| compound | space group | case | method | remark | calculated energy band gap [eV] | measured |
|---|---|---|---|---|---|---|
| Mo3ReS8 | No. 44 | +2% biaxial strain in the (001) plane, other dimensions held | GFN1-xTB (tight binding) | doubtful: it relaxed to a cell whose proportions differ from the given one's by over 8% | 0.00 | - |
| NbOBrI | - | two-dimensional (2D) nanosheet | DFT (PBEsol) | - | 0.87 | - |
| ordered Ti0.5Zr0.5O2 | No. 115 | at 3 GPa | B3LYP | - | 4.24 | Ti0.5Zr0.5O2 (alloy, Pbcn) at ambient pressure: band gap 3.65 eV (diffuse reflectance at room temperature) |
| delafossite copper scandium oxide | No. 166 | - | DFT (r2SCAN) | - | 2.47 | optical gap 3.88 eV (3-layer polytype, powder, UV-vis absorption spectra) |
| PbHf3O4H6 | No. 225 | at 12 GPa | DFT (LDA) | - | 1.33 | - |
| cubic strontium stannate | No. 221 | at 2.5 GPa | DFT (r2SCAN) | - | 2.31 | SrSnO3 (perovskite, Pnma) at ambient pressure: optical gap 4.06 eV |
| Ge2SnMgO4 | P4mm | - | DFT (PBE) | - | 1.38 | - |
| 27R-silicon carbide | - | -0.75% uniaxial strain along [1-100] | GFN1-xTB (tight binding) | - | 2.29 | unstrained SiC (3C): band gap 2.3 eV (indirect; same value listed for 0 K and room temperature) |
| Zn2SeS | P-4m2 | +1% biaxial strain in the (001) plane | PBE+D3(BJ) | - | 1.63 | - |
| AgIn2Sn2 | No. 107 | -1.5% biaxial strain in the (001) plane | DFT (r2SCAN) | - | 0.00 | - |
| PbTiSe3 | No. 38 | on the lattice of PbTiS3 | MS2 | - | 0.00 | - |
| Sc2BiAlO6 | No. 146 | - | hybrid DFT (HSE06) | - | 3.84 | - |